First-principles data

Task: estimate the r2SCAN result for Sc2Ge (space group I4/mmm, no. 139).
Answer: formation energy per atom -0.76 eV/atom

Task: estimate the r2SCAN result for Y5C (space group C2/m, no. 12).
Answer: mean atomic volume 28.9 Å^3/atom

Q: What does r2SCAN+U give for GaAlTiO5 (space group P2/c) (no spin)?
A: The formation energy per atom is -2.89 eV/atom.

Task: estimate the r2SCAN result for the (0001) face of GaZr2C MAX phase.
Answer: surface energy 1.92 J/m²

Q: What does r2SCAN+rVV10 give for AlPtBiSe4 (space group P21/m, no. 11)?
A: The formation energy per atom is -0.57 eV/atom.

Task: estimate the PBEsol+DMFT at 600 K with a fixed double counting result for MgNi2Pd9Te2 (space group P4mm).
Answer: magnetic-ion contribution to the states at the poorer edge of the DMFT gap (0 if there is no gap or a wide band sets it) 0.00 %

Q: What does revTPSS give for Ti5BAs3 (space group P63/mcm)?
A: The mean atomic volume is 14.0 Å^3/atom.

Task: estimate the r2SCAN result for CsFe2P4 (space group Fddd).
Answer: site magnetic moment (max.) 2.42 μB, net magnetization 0.00 T, magnitude of the spin polarisation of the Fermi-level density of states 0.00 % and energy of the lowest non-ferromagnetic order relative to the ferromagnetic state -57 meV per magnetic atom

Task: estimate the r2SCAN result for In2SrGeO6 (space group Cmmm, no. 65).
Answer: magnetic moment per atom 0.00 μB/atom

Q: What does r2SCAN give for HfInYTe5 (space group P21/m, no. 11)?
A: The mean atomic volume is 36.2 Å^3/atom.

Q: What does r2SCAN with independent particles and HSE06's gap, where absorption reaches 1 per μm give for HfO2 (space group P42/nmc) (gap: HSE06, wavelength: 589, thickness: 500) (remark: by direct transitions alone, 0.09 eV above the indirect gap)?
A: The optical absorption edge taken at α = 1 μm⁻¹ is 6.46 eV.

Q: What does r2SCAN+U give for V18Ca2BaO48 (space group P-1, no. 2)?
A: The magnetic moment per atom is 0.00 μB/atom.

Task: estimate the r2SCAN+rVV10 result for BiS2 (space group P21/c).
Answer: magnetic moment per atom 0.00 μB/atom

Task: estimate the r2SCAN result for Y2Zn2O5 (space group P-3m1).
Answer: calculated lowest direct bandgap 3.20 eV

Task: estimate the r2SCAN result for Fe2PdAg (space group I4/mmm).
Answer: mean atomic volume 14.2 Å^3/atom

Task: estimate the r2SCAN result for InGdO2 (space group C2/m, no. 12).
Answer: density of states at the Fermi energy 0.07 per eV per atom

Task: estimate the r2SCAN result for Sc2CaSrO5 (space group Pnma, no. 62).
Answer: crystallographic density D_x 4.20 g cm⁻³, E_hull (compound itself excluded from the hull) 39 meV atom⁻¹ and atomisation energy per atom 6.42 eV/atom

Task: estimate the r2SCAN result for the (104) face of PtZr4Si4 (space group Amm2, no. 38).
Answer: surface energy 2.04 J/m²

Task: estimate the r2SCAN result for Mg2Cd3S5 (space group Imm2).
Answer: shear modulus G 19 GPa and E-modulus 51 GPa

Q: What does r2SCAN+U give for MoMgO3 (space group Cc, no. 9) (remark: not an altermagnet)?
A: The degree of spin polarisation of a current flowing in the best direction is 0.00 %, the largest altermagnetic splitting between spin-up and spin-down bands is 0.00 eV and the mean altermagnetic band splitting is 0.000 eV.

Task: estimate the r2SCAN result for MoBeN2 (space group P63mc, no. 186).
Answer: shear modulus G 186 GPa and E-modulus 460 GPa

Q: What does r2SCAN give for Y4B3 (space group P-3m1)?
A: The mean atomic volume is 19.2 Å^3/atom.

Task: estimate the PBEsol+DMFT at 600 K with a fixed double counting result for Pd4TiMg3SbTe3 (space group P-43m, no. 215) (double counting: fixed, bands: pbesol, kelvin: 600).
Answer: magnetic-ion contribution to the states at the poorer edge of the DMFT gap (0 if there is no gap or a wide band sets it) 0.00 %

Task: estimate the HSE06 result for Ba4TiIr2O12 (space group P63mc).
Answer: calculated lowest direct bandgap 1.90 eV

Task: estimate the r2SCAN+rVV10 result for cadmium telluride (space group Pnma, no. 62).
Answer: formation energy per atom -0.44 eV/atom
Measurements on CdTe (F-43m) find a formation enthalpy of -0.477 eV/atom (298 K).

Task: estimate the r2SCAN result for ScF3 (space group Pnna).
Answer: mean atomic volume 16.2 Å^3/atom
In the lab, ScF3 (Pm-3m) shows a volume of 16.15 Å³/atom (300 K, diffraction).

Q: What does r2SCAN give for MgCr2Si2 (space group I4/mmm)?
A: The mean atomic volume is 16.0 Å^3/atom.

Q: What does r2SCAN give for ilmenite-type MgSnO3 (space group R-3)?
A: The calculated electronic band gap is 3.54 eV.
When MgSnO3 (phase not stated) is measured, the optical gap is 3.38 eV (film, direct allowed, spray-deposited from 1:1 Mg:Sn solution, annealed at 500 C, Tauc plot).

Task: estimate the r2SCAN+rVV10 result for Cr2Se2S (space group P-1) (remark: the magnetic order is undecided).
Answer: site magnetic moment (max.) 2.73 μB, net magnetization 0.00 T and energy of the lowest non-ferromagnetic order relative to the ferromagnetic state -6 meV per magnetic atom

Q: What does r2SCAN give for Ga5Fe12V6Ge (space group Cmmm, no. 65)?
A: The site magnetic moment (max.) is 2.15 μB, the net magnetization is 0.00 T and the magnitude of the spin polarisation of the Fermi-level density of states is 0.00 %.

Q: What does r2SCAN give for the (101) face of Ga2Ge2Te (space group I41/amd, no. 141)?
A: The surface energy is 0.75 J/m².

Q: What does PBEsol+DMFT at 600 K give for Ba8Sc2Cr4Hf5V2As2O20 (space group P4/mmm) (double counting: following, bands: pbesol, kelvin: 600)?
A: The magnetic-ion contribution to the states at the poorer edge of the DMFT gap (0 if there is no gap or a wide band sets it) is 0.00 %.